formula & space group & system & theory & remark & result & experimental value \\
\hline
SnSiO3 & Cmcm & - & DFT-PBEsol & without LO-TO splitting & ω$_{max}$(Γ) 755 cm^-1 & - \\
CaCoGa$_{6}$ & #123 & - & DFT (r2SCAN) & - & average volume per atom 17.6 Å³ per atom & - \\
FeSi & Pm-3m & -1.5% uniaxial strain along [001] & DFT (LDA) & - & average volume per atom 10.0 Å³ per atom & - \\
Ru$_{6}$Cu$_{2}$IrCo$_{6}$ & #8 & +1.6% [001] uniaxial strain, lateral dimensions fixed & HISS & not the ground state & density of states within about 0.4 eV of the Fermi energy 0.424 states/eV per atom; spin polarisation in the vicinity of the Fermi level -28.94 %; largest on-site spin moment 2.412 μ_B & - \\
YCoZn$_{4}$ & #216 & 5 GPa & DFT (r2SCAN) & - & directionally averaged hole effective mass (harmonic mean) 0.213 mₑ & - \\
ScAgLi$_{2}$ & #225 & - & SevenNet-l3i5 (machine-learned potential) & - & frequency of the lowest Γ-point optical mode (negative values denote imaginary frequencies) 76.00 cm^-1 & - \\
YZrTiNi$_{9}$ & #160 & (0001) plane strained biaxially by +1% & DFT (r2SCAN) & - & average volume per atom 13.2 Å³ per atom & - \\
MgGeSbAs & #5 & C2 ordered phase, 67% dissimilar pairs & DFT-PBEsol & - & E − E(I212121 ordering) -0.009 meV/atom & - \\
He & #229 & - & GLLB-SC & doubtful & CBM effective mass 1.52 mₑ & - \\
PuSi & #221 & - & GAM & - & average volume per atom 19.6 Å³ per atom & PuSi (Pnma): volume 21.85 Å³/atom (diffraction) \\
BaIr & #63 & - & SCAN & doubtful: it includes the strain energy of another functional's geometry & energy relative to the R-3m phase 28.22 meV/atom & - \\
CoNiCu$_{3}$ & #44 & - & DFT (r2SCAN) & - & net spin moment 0.44 μ_B/atom & - \\
CsNa$_{2}$VSe$_{4}$ & #121 & - & DFT-PBEsol & - & C$_{33}$ 26.25 GPa; C$_{44}$ 3.88 GPa; isotropic Poisson ratio (VRH) 0.369; polycrystalline longitudinal sound velocity 2.741 km s⁻¹; S-wave velocity of the polycrystalline material 1.248 km s⁻¹; Debye temperature from elastic constants 133.5 K & - \\
ZrMo2O8 & P-3m1 & -1% uniaxial strain along [1-100] & HSE06+D3 & - & theoretical direct gap E$_{g}$,dir 4.783 eV; ΔE vs. the undeformed cell 0.431 meV/atom; uniaxial normal stress (compression negative) -0.881 GPa & - \\
V$_{3}$In & #123 & - & MACE-MPA-0 (machine-learned potential) & - & average volume per atom 15.4 Å³ per atom & - \\
Sr$_{2}$ScO$_{3}$F & #129 & - & DFT-PBEsol & without LO-TO splitting & ω$_{max}$(Γ) 635 cm^-1 & - \\
Ti$_{2}$Si & #140 & - & PET-OMat-S (machine-learned potential) & - & C$_{44}$ 119.3 GPa; isotropic Poisson ratio (VRH) 0.222; polycrystalline longitudinal sound velocity 7.822 km s⁻¹; S-wave velocity of the polycrystalline material 4.675 km s⁻¹; Debye temperature from elastic constants 616.3 K & - \\
Zr4HfC4 & I4/m & - & PET-OMAD-S (machine-learned potential) & - & Hill-averaged shear modulus G$_{H}$ 122.3 GPa; VRH Young's modulus 297.3 GPa; C$_{11}$ 349.2 GPa; C$_{12}$ 77.23 GPa; C$_{13}$ 79.30 GPa; C$_{33}$ 401.6 GPa & - \\
CoPdCu4Zn6 & I4/mmm & - & AM05 & - & density of states within about 0.4 eV of the Fermi energy 0.379 states/eV per atom & - \\
SrCaSn$_{2}$O$_{6}$ & #123 & - & DFT-PBEsol & - & formation energy per atom -2.25 eV per atom & - \\
LiLaO$_{2}$ & #166 & - & MACE-MPA-0+D3(BJ) (machine-learned potential) & - & formation energy per atom -2.87 eV per atom & - \\
Mn$_{3}$Ir & #221 & - & DFT-PBEsol & - & net spin moment 0.21 μ_B/atom & - \\
NaNdTa$_{2}$O$_{6}$ & #225 & - & DFT-PBEsol & - & average volume per atom 12.6 Å³ per atom & - \\
vacancy-ordered double perovskite Rb$_{2}$SeBr$_{6}$ & - & - & hybrid DFT (HSE06) & - & average volume per atom 34.6 Å³ per atom & - \\